SrAu₂ (space group #191), keeping the BaAu₂ lattice
functional: r2SCAN
electronic DOS in a window of about ±0.2 eV centered on the Fermi energy: 0.323 states/eV per atom
Fermi-surface average of v_F: 8.108 10⁵ m/s
isotropic shear modulus μ (Hill approximation): 11.72 GPa
E_Hill: 31.82 GPa
c11: 72.52 GPa
c12: 58.31 GPa

TiCo (space group #221), -1.2% uniaxial deformation along [111]
functional: PBEsol
electronic DOS in a window of about ±0.2 eV centered on the Fermi energy: 1.184 states/eV per atom
Fermi-surface average of v_F: 3.217 10⁵ m/s
spin polarization ratio near the Fermi energy: 6.67 %
maximum atom-resolved spin moment: 0.683 μB
magnetocrystalline anisotropy per atom (positive favours an easy axis over an easy plane): 0.001 meV per atom
uniaxial magnetocrystalline anisotropy constant K_u (positive for easy axis): 0.009 MJ/m³

InBi (space group #129)
functional: MACE-MPA-0 (machine-learned potential)
remark: without LO-TO splitting
highest Γ-point phonon frequency: 111 1/cm

WTa₂S₂Se₂Te₂ (space group #156)
functional: HISS
theoretical energy gap: 0.0 eV

TiWCSi (space group #160)
functional: PBEsol+DMFT
largest lasting magnetic moment of any d shell in the paramagnetic regime: 0.117 μB
max. d-shell μ_inst: 1.569 μB
quasiparticle mass enhancement: 1.066

Y₂FeC (space group #71), non-spin-polarized
functional: PBEsol
reflectance at 589 nm: 45.65 %
real part of the complex refractive index at 589 nm: 1.981
extinction coefficient at 589 nm: 2.386
real part of the complex refractive index at 193 nm: 1.369
extinction coefficient at 193 nm: 1.431

Pb₄HgSTe₄ (space group #107)
functional: PBEsol
enthalpy of formation: -0.3 eV per atom

VMnIrAu (space group #47)
functional: LDA
remark: doubtful
elastic Debye temperature θ_D: 419.9 K

MnNiSi (space group Cm)
functional: HSE06
net magnetic moment μ: 0.4 μB/atom
expt.: MnNiSi (Pnma): saturation moment per atom 0.8733 μB (saturation magnetization)

Mg₂NbSb₃ (space group #63)
functional: SevenNet-l3i5 (machine-learned potential)
V/N: 24 Å3/atom

CdMnTe₂ (space group #8), (001) biaxial strain, ε = +2%
functional: SevenNet-0 (machine-learned potential)
strain energy: 4.429 meV per atom
average in-plane stress (σ_xx + σ_yy)/2 (tensile > 0): 1.070 GPa

Hf₆SnBi₂ (space group #190)
functional: r2SCAN+SOC
electronic DOS in a window of about ±0.4 eV centered on the Fermi energy: 0.593 states/eV per atom

Sr₂Cu₂Al (space group #166)
functional: r2SCAN
enthalpy of formation: -0.2 eV per atom

TiCo₄Al₃ (space group #139), under an applied pressure of 12 GPa
functional: AM05
electronic DOS in a window of about ±0.2 eV centered on the Fermi energy: 0.767 states/eV per atom
maximum atom-resolved spin moment: 0.011 μB

Ba2SrHf3O9 (space group P4/mmm)
functional: rev-vdW-DF2
theoretical energy gap: 3.7 eV

LuScTa2N4O2 (space group Fmm2)
functional: mBEEF
remark: doubtful
electron band mass: 0.60 m_0

Cd₂SbCl (space group #160)
functional: r2SCAN
lowest zone-center optical phonon frequency (negative if imaginary): 13.46 1/cm

ZrTiVS₆ (space group #8), keeping the ZrTiVSe₆ lattice
functional: rVV10
net magnetic moment μ: 0.1 μB/atom

Tm₃PbSi (space group #221)
functional: PET-OMat-S (machine-learned potential)
isotropic shear modulus μ (Hill approximation): 33.95 GPa
E_Hill: 84.06 GPa
c11: 153.1 GPa
c12: 3.69 GPa
c44: 18.74 GPa
Poisson's ratio (Hill): 0.238

W₂S₃Se (space group #160), (0001) biaxial strain, ε = -2.4%
functional: r2SCAN+D3(BJ)
V/N: 18 Å3/atom

C₁₀H₆Se₂ (space group #2)
functional: HSE06+D3
V/N: 12 Å3/atom
expt.: volume 12.25 Å³/atom (298 K, diffraction)

Mn₃Al₂B₂ (space group #65), ferromagnetic order
functional: RPA@PBEsol
remark: doubtful: it includes the strain energy of another functional's geometry
enthalpy of formation: -0.4 eV per atom

Na2SiSe3 (space group P21/c), on the lattice of Ag2SiSe3
functional: HSE06
theoretical minimum vertical band gap: 3.384 eV

Co₂Pd₂Cu₃ (space group #44), +1% uniaxial deformation along [100]
functional: MACE-MPA-0 (machine-learned potential)
V/N: 13 Å3/atom

CsCl-type MnRh, spin-parallel state
functional: AM05
electronic DOS in a window of about ±0.4 eV centered on the Fermi energy: 0.804 states/eV per atom
spin polarization ratio near the Fermi energy: 69.46 %
maximum atom-resolved spin moment: 3.387 μB
expt.: MnRh (tetragonal CuAu (L1_0) type, P4/mmm): ordered moment 2.3 μB (for Mn, 77 K, neutron diffraction)

MgZnBiSbN₄ (space group #7), (001) biaxial strain, ε = -1%
functional: PBEsol
median energy of optical transitions: 4.143 eV
strain energy: 0.625 meV per atom
average in-plane stress (σ_xx + σ_yy)/2 (tensile > 0): -0.603 GPa

ZnGaSnBi3 (space group Imm2), +6.75% shear strain between [001] and [100]
functional: HSE06
theoretical energy gap: 0.0 eV

Y₂Hg₂In (space group #127), (100) biaxial strain, ε = -3%
functional: r2SCAN
electronic DOS in a window of about ±0.2 eV centered on the Fermi energy: 0.612 states/eV per atom
strain energy: 14.33 meV per atom
average in-plane stress (σ_xx + σ_yy)/2 (tensile > 0): -3.028 GPa

RhCo₂Ni₈ (space group #12), (010) biaxial strain, ε = -2.4%
functional: PET-OMat-S (machine-learned potential)
strain energy: 10.61 meV per atom
average in-plane stress (σ_xx + σ_yy)/2 (tensile > 0): -6.732 GPa

HfSSe (space group #186)
functional: r2SCAN+rVV10
volumetric mass density: 6.680 g/cm³
average distance from each atom to its closest neighbor: 2.580 Å
a-axis lattice constant: 3.686 Å
cell length c: 12.23 Å
average of the 6 shortest interatomic distances from the Hf site: 2.602 Å

Fe₄Ir (space group #87), (100) biaxial strain, ε = -2.4%
functional: PBEsol
net magnetic moment μ: 2.0 μB/atom

NiCo₂CuSn₄ (space group #12)
functional: SevenNet-l3i5 (machine-learned potential)
bulk modulus B: 116 GPa